CaPb2 [P63/mmc]
functional: r2SCAN
ρ: 7.796 g/cm³
mean nearest-neighbour (NN) spacing: 3.316 Å
cell length a: 5.474 Å
c lattice constant: 7.460 Å
Pb-site bond length averaged over the 10 nearest neighbours: 3.489 Å

NbTiSi2 [Cmmm]
functional: vdW-DF-cx
calculated band gap: 0.00 eV

KSc2AgTe4 [P2/m]
functional: PBEsol
formation energy from the elements: -0.94 eV/atom

InGaSe2 [I222], +2% equibiaxial strain in (001)
functional: PET-MAD-S 1.6 (machine-learned potential)
mean atomic volume: 26.8 Å³ per atom

Pd3Cu3Si2 [Pmmm]
functional: BLYP
formation energy from the elements: -0.13 eV/atom

SiSn [Cm]
functional: r2SCAN
lowest zone-centre optic mode frequency (negative when imaginary): 32.75 cm-1

CdI2-type HfS2, strained +3.38% in shear between [1-100] and [11-20]
functional: PBE+D3(BJ)
remark: without LO-TO splitting
highest optical phonon frequency at Γ: 334 cm-1
expt.: unstrained HfS2 (1T, P-3m1): highest zone-centre phonon 337.4 cm⁻¹ (single crystal, 300 K, Raman scattering)

NbSSe, two-dimensional structure, biaxial in-plane strain ε = -3%
functional: SevenNet-0 (machine-learned potential)
strain energy: 19.25 meV per atom
average in-plane stress σ_2D (+ tensile, − compressive): -3.074 N/m

MgZnO2 [Pmn21]
functional: PBE
mean atomic volume: 12.3 Å³ per atom

ZnSe
functional: revPBE+D3(BJ)
modulus of rigidity (Hill average): 26.68 GPa
VRH Young's modulus: 70.51 GPa
elastic stiffness c11: 86.77 GPa
elastic stiffness c12: 55.29 GPa
elastic stiffness c44: 38.00 GPa
expt.: shear modulus 28.9 GPa (polycrystal, ultrasonic pulse-echo overlap), Young's modulus 70 GPa (CVD material), C11 89.5 GPa (zinc blende), C12 48.81 GPa (cubic, single crystal, 298 K), C44 44.1 GPa (298 K)

ZrSSe, two-dimensional structure
functional: r2SCAN
ionisation energy: 6.08 eV

BaSrHf2O6 [P4/mmm], P4/mmm order with 33% unlike pairs
functional: MACE-MPA-0 (machine-learned potential)
relative energy E_rel (reference: Fm-3m ordering): -3.259 meV per atom

ilmenite NaSbO3 [R-3], -0.5% equibiaxial strain in (0001)
functional: r2SCAN
effective mass of electrons: 0.41 mₑ

HfZr [P-6m2]
functional: PBE
remark: without LO-TO splitting
highest optical phonon frequency at Γ: 129 cm-1

AuHO2, two-dimensional structure, uniaxially strained by -0.75% along a shortest lattice vector
functional: PBE
length of lattice vector b: 4.600 Å
vertical distance between the top and bottom atoms: 1.139 Å
distance from hydrogen to the closest atom in its first coordination shell: 1.066 Å
longest H bond length in the first coordination shell: 1.066 Å
in-plane transverse strain: 0.274 %

BiAlO3 [I4/mcm]
functional: PBE
mean atomic volume: 11.0 Å³ per atom

GeSiO4 [Cmmm], +3% equibiaxial strain in (001)
functional: PBEsol
remark: without LO-TO splitting
highest optical phonon frequency at Γ: 819 cm-1

W6AlSiC4 [P-6m2], uniaxial [1-100] strain of +2%
functional: MACE-MPA-0 (machine-learned potential)
strain energy: 3.343 meV per atom
uniaxial stress (+ tensile, − compressive): 4.381 GPa

Sc2Ta2GaAs [F222], +0.8% equibiaxial strain in (010)
functional: PBE
cell length a: 5.324 Å
length of lattice vector b: 8.864 Å
c lattice constant: 9.388 Å
ρ: 8.943 g/cm³
mean nearest-neighbour (NN) spacing: 2.743 Å
distance from arsenic to the closest atom in its first coordination shell: 2.662 Å

ZrCoSi2 [P4/mmm]
functional: PET-OMat-S (machine-learned potential)
remark: without LO-TO splitting
highest optical phonon frequency at Γ: 373 cm-1

TiSSe, two-dimensional structure, uniaxial strain ε_yy = -1.2%, y in-plane and ⊥ shortest lattice vector
functional: PBEsol
electronic density of states near the Fermi level (within about 0.2 eV): 0.225 states/eV per atom
strain energy: 1.181 meV per atom
uniaxial stress (tension positive): -0.860 N/m

SnGe7 [P3m1], +1.5% biaxial strain in the (0001) plane
functional: PBEsol
mean atomic volume: 24.8 Å³ per atom

LaLuSc2O6 [P-3m1], -0.5% equibiaxial strain in (0001)
functional: r2SCAN
strain perpendicular to the (0001) plane: 0.547 %

GeSi9 [Cm], at 6 GPa
functional: r2SCAN
directionally averaged hole effective mass (harmonic mean): 0.217 mₑ

xenotime-type LuPO4
functional: PBE
mean atomic volume: 11.8 Å³ per atom
expt.: volume 11.40 Å³/atom (diffraction)

Y2GeSiO7 [Cm]
functional: PBEsol
lowest zone-centre optic mode frequency (negative when imaginary): 98.99 cm-1
⟨ε_∞⟩: 3.389

Sn2CO6 [C2]
functional: PBE+rVV10L
effective mass of electrons: 0.32 mₑ

Li2AgBi [F-43m]
functional: r²SCAN+SOC
remark: doubtful
electronic density of states near the Fermi level (within about 0.2 eV): 0.050 states/eV per atom

Hf2TaNbC4 [C2/m], -1.5% equibiaxial strain in (001)
functional: MACE-MPA-0 (machine-learned potential)
strain energy: 12.10 meV per atom
average in-plane normal stress (+ tensile, − compressive): -11.19 GPa

Ba2MnReSb4 [I-4m2], uniaxial [110] strain of +1.5%
functional: PBE
net magnetic moment μ: 0.33 μ_B/atom

Mo6GaAs [Pm-3]
functional: PET-OMAD-S (machine-learned potential)
mean atomic volume: 14.8 Å³ per atom

CsKSnCl6 [P42/mmc]
functional: PBEsol
formation energy from the elements: -1.55 eV/atom